Simulation summary

tin magnesium oxide SnMgO₂, 2D sheet, in-plane ε_xx = ε_yy = -1%
functional: DFT-PBEsol
average electron effective mass: 0.72 m_e

α-PbO (P4/nmm), +0.75% biaxial strain in the (001) plane
functional: rev-vdW-DF2
average electron effective mass: 0.32 m_e

orthorhombic Lu₂Sc₂InGa₂N₇ (Imm2)
functional: DFT-PBE
average electron effective mass: 0.34 m_e

γ-CuI (F-43m), -2.25% biaxial strain in the (111) plane, other dimensions held
functional: PBEsol+D3
average electron effective mass: 0.17 m_e
measured: unstrained CuI (F-43m): electron mass 0.3 m_e (quoted handbook value)